{"compound": "Fe3Si", "space_group": "Pm-3m", "system": "(111) surface, 4.1 Å thick film", "expt.": "bulk Fe3Si (Fm-3m): band gap = 0 eV (metallic, no gap)", "method": "DFT-PBE", "theoretical band gap [eV]": 0.00}
{"compound": "WGe", "space_group": "P213", "method": "DFT-PBEsol", "theoretical band gap [eV]": 0.00}
{"compound": "B1 NSc", "system": "(001) surface, 6.8 Å thick film", "expt.": "bulk NSc (Fm-3m): band gap = 0.9 eV", "method": "PBE0", "theoretical band gap [eV]": 1.91}
{"compound": "F4KY", "system": "thin film exposing the (11-20) face, approximately 8 Å thick, indexed in the ordered unit cell, with Cs on the outermost K sites", "method": "HSE06@PBE", "theoretical band gap [eV]": 8.33}
{"compound": "RuAl2", "space_group": "I4/mmm", "system": "(100) surface, 15.6 Å film", "expt.": "bulk RuAl2 (Fddd): band gap = 0.3 eV (polycrystal, 95% dense, Arrhenius fit of resistivity above 500 K)", "method": "RPBE", "theoretical band gap [eV]": 0.00}
{"compound": "H4K2Pt", "space_group": "I4/mmm", "system": "(100) surface, 8.5 Å thick film", "method": "PBE0@PBE", "theoretical band gap [eV]": 4.66}
{"compound": "HfS3", "system": "freestanding sheet", "method": "rev-vdW-DF2", "theoretical band gap [eV]": 1.07}
{"compound": "Ge2STe", "space_group": "Cm", "method": "HSE03", "theoretical band gap [eV]": 0.63}
{"compound": "Hg2MgSeTe2", "space_group": "I-4m2", "system": "(100) surface, 4.6 Å thick film", "method": "DFT-HSE06", "theoretical band gap [eV]": 1.97}
{"compound": "BaFPZn", "space_group": "P4/nmm", "system": "(100) surface, 4.2 Å thick film", "method": "HSE06@PBE", "theoretical band gap [eV]": 1.94}
{"compound": "Co", "space_group": "Fm-3m", "system": "(111) surface, 12.2 Å film", "expt.": "bulk Co (A1, Fm-3m): band gap = 0 eV (metallic, no gap)", "method": "revPBE", "theoretical band gap [eV]": 0.00}
{"compound": "BS3Sc", "space_group": "R-3c", "method": "B3LYP", "theoretical band gap [eV]": 2.76}
{"compound": "BaPbS2", "space_group": "P21/c", "method": "HSEsol", "theoretical band gap [eV]": 2.21}
{"compound": "ordered In0.5Ga0.5Te", "space_group": "Pm", "system": "freestanding sheet, number of layers: 1", "method": "DFT-HSE06", "theoretical band gap [eV]": 2.19}
{"compound": "ordered MoS0.75Se1.25", "space_group": "Pm", "method": "GW (G0W0@PBE)", "theoretical band gap [eV]": 1.15}
{"compound": "Br6Cl2Ta3", "system": "freestanding sheet", "method": "DFT (LDA)", "theoretical band gap [eV]": 0.00}
{"compound": "InKS2", "space_group": "R-3m", "system": "(11-20) surface, 7.8 Å thick film", "method": "HSE06@PBE", "theoretical band gap [eV]": 3.37}
{"compound": "low cristobalite (O2Si)", "system": "(001) surface, 8.9 Å thick film", "expt.": "bulk O2Si (amorphous, fused silica): band gap = 9.0 eV (298 K)", "method": "HSEsol", "theoretical band gap [eV]": 5.29}
{"compound": "C3NbTaW", "space_group": "I4mm", "system": "(110) surface, 8.8 Å thick film", "method": "DFT-PBE", "theoretical band gap [eV]": 0.00}
{"compound": "C2PbSi2Sn", "space_group": "Cm", "method": "DFT-PBE", "theoretical band gap [eV]": 0.00}
{"compound": "In", "system": "thin film exposing the (110) face, t ≈ 13 Å, outermost In atoms replaced with W", "method": "DFT-r2SCAN", "theoretical band gap [eV]": 0.00}
{"compound": "wurtzite AlN", "space_group": "P63mc", "expt.": "band gap = 6.2 eV (adamantine, 300 K)", "method": "DFT-HSE06", "theoretical band gap [eV]": 5.41}
{"compound": "zinc-blende AlAs", "expt.": "band gap = 2.16 eV (cubic, indirect)", "method": "DFT-HSE06", "theoretical band gap [eV]": 2.12}
{"compound": "Rb4SrMgZn2F12", "space_group": "I4/mmm", "method": "HSE06@PBE", "theoretical band gap [eV]": 7.19}
{"compound": "Ni2Sb2SrTi", "space_group": "R3m", "system": "(11-20) surface, 8.6 Å thick film", "method": "DFT-PBE", "theoretical band gap [eV]": 0.17}
{"compound": "CCo2", "space_group": "Pnnm", "system": "(100) surface, 10.8 Å thick film", "method": "DFT (LDA)", "theoretical band gap [eV]": 0.00}
{"compound": "CoMn", "space_group": "Pm-3m", "method": "DFT-PBEsol", "theoretical band gap [eV]": 0.00}
{"compound": "ordered AlP0.25As0.5Sb0.25", "space_group": "R3m", "system": "(11-20) surface, 4.1 Å thick film", "method": "DFT-r2SCAN", "theoretical band gap [eV]": 2.15}
{"compound": "wurtzite GaN", "space_group": "P63mc", "system": "(10-10) surface, 11.0 Å film", "expt.": "bulk GaN (wurtzite, P63mc): band gap = 3.5 eV (300 K)", "method": "HSE06@PBE", "theoretical band gap [eV]": 2.86}
{"compound": "AgCuI2", "space_group": "P21/m", "system": "freestanding sheet, number of layers: 1", "method": "PBE+D3(BJ)", "theoretical band gap [eV]": 1.77}
{"compound": "InAlBAs3", "space_group": "P3m1", "system": "(11-20) surface, 5.9 Å film", "method": "WC", "theoretical band gap [eV]": 0.28}
{"compound": "CdZnTe2", "space_group": "Cm", "system": "(010) surface, 11.1 Å film", "method": "DFT-PBEsol", "theoretical band gap [eV]": 1.47}